crystal & symmetry & system & experimental value & method & remark & result \\
\hline
infinite-layer LaNiO₂ & - & - & - & HSE06+D3 & in its own antiferromagnetic order & magnetic moment per atom 0.00 μB per atom \\
Cs₂Ag₂TiS₄ & #132 & - & - & PBE0 & - & enthalpy of formation -1.16 eV atom⁻¹ \\
L21 Ni₂MnGa & - & - & - & DFT-r2SCAN & - & crystal cohesive energy 4.22 eV atom⁻¹ \\
ilmenite FeTiO3 & R-3 & - & a = 5.091, c = 14.056 Å (ilmenite, natural terrestrial crystal, near stoichiometric, X-ray diffraction) & DFT-r2SCAN & - & length of lattice vector a 5.087 Å; c lattice constant 13.762 Å \\
Pb₂V₂O₅(SeO₃)₂ & #2 & - & volume = 14.04 Å³/atom (293 K, diffraction) & DFT-PBEsol & - & average volume per atom 13.8 Å³ per atom \\
KEuPSe₄ & #11 & - & - & DFT-r2SCAN & - & spin contribution to the Eu magnetic moment 6.85 Bohr magnetons \\
tetragonal zircon BVO & #141 & - & BiVO4 (C2/c): bulk modulus = 150 GPa & AM05, Reuss's bound, as under hydrostatic pressure & - & incompressibility 110 GPa \\
monoclinic copper germanium sulfide & #9 & - & - & r2SCAN-L & - & average volume per atom 18.5 Å³ per atom \\
Hg₃AsS₄Br & #186 & - & a = 7.43, c = 9.364 Å (hexagonal) & RPBE & it relaxed far from the starting structure & length of lattice vector a 7.633 Å; c lattice constant 13.320 Å \\
Lu5Sn3 & P63/mcm & - & - & vdW-DF-cx & - & average volume per atom 25.5 Å³ per atom \\
zircon-type neodymium vanadate & - & - & - & PBE+U & - & enthalpy of formation -3.15 eV atom⁻¹ \\
monoclinic lanthanum dititanate & - & - & - & revPBE & - & enthalpy of formation -3.17 eV atom⁻¹ \\
A15 Zr₃Au & - & - & - & DFT-PBE & - & enthalpy of formation -0.36 eV atom⁻¹ \\
pyrochlore lanthanum hafnate & #227 & - & - & rVV10 & - & enthalpy of formation -3.77 eV atom⁻¹ \\
2H-molybdenum diselenide & - & - & a = 3.292, c = 12.936 Å (X-ray diffraction) & HSEsol & - & length of lattice vector a 3.252 Å; c lattice constant 13.296 Å \\
periclase (magnesium oxide) & - & - & static permittivity = 9.64 (295 K, from infrared oscillator fit, infrared reflectivity fit) & BLYP & - & εs 12.0 \\
chalcopyrite zinc germanium arsenide & - & - & - & DFT-r2SCAN & - & C33 110 GPa; C44 57.1 GPa; C66 55.9 GPa \\
chalcostibite CuSbS2 & Pnma & - & a = 6.016, b = 3.797, c = 14.499 Å (powder XRD, on the paper's own axes) & DFT-PBEsol & - & length of lattice vector a 6.011 Å; unit-cell parameter b 3.763 Å; c lattice constant 14.143 Å \\
orthorhombic ZnSiN2 & Pna21 & - & - & revTPSS & - & average volume per atom 10.4 Å³ per atom \\
chalcopyrite silver indium telluride & - & based on the r²SCAN-rVV10 crystal structure & band gap = 0.96 eV (chalcopyrite) & r2SCAN with spin-orbit coupling, by independent particles and with the shift to HSE06's gap, where absorption reaches 1 per μm & - & calculated optical gap E_opt 0.95 eV \\
CuB2O4 & I-42d & on the r2SCAN+rVV10 structure & refractive index = 1.75 (at 589 nm), size of the birefringence = 0.0031 (at 800 nm, 293 K, static birefringence at the 1.55 eV probe energy) & DFT-HSE06 & on the structure from r²SCAN+rVV10, of the electrons alone, at long wavelengths & refractive index 1.77; Δn 0.0238 \\
orthorhombic BaZn₂As₂ & - & r²SCAN-relaxed geometry & - & r2SCAN0 & - & calculated minimum vertical gap between the valence and conduction bands 1.59 eV \\
A-type lanthana & - & - & bulk modulus = 113 GPa (powder, high-pressure equation of state) & vdW-DF2 & - & incompressibility 107 GPa \\
MnPSe₃ (manganese phosphorus triselenide) & #148 & - & - & optB86b-vdW & in its own antiferromagnetic order & magnetic moment per atom 0.00 μB per atom \\